{"formula": "CoNiSi", "sg": "Pnma, orthorhombic", "xc": "DFT (PBE)", "net spin moment [μ_B/atom]": 0.03}
{"formula": "Fe15Co", "sg": "Pm-3m, cubic", "case": "uniaxial strain ∥ [001]: -1%", "xc": "DFT (PBEsol)", "net spin moment [μ_B/atom]": 2.22}
{"formula": "CrMnSe2", "sg": "P-3m1, trigonal", "xc": "DFT (r2SCAN)", "remark": "not the ground state", "net spin moment [μ_B/atom]": 2.06}
{"formula": "MnCoGa2", "sg": "I4/mmm, tetragonal", "xc": "DFT (PBE)", "net spin moment [μ_B/atom]": 0.00, "lab value": "MnCoGa2 (Fm-3m): saturation moment per atom = 0.335 μB (5 K, magnetometry)"}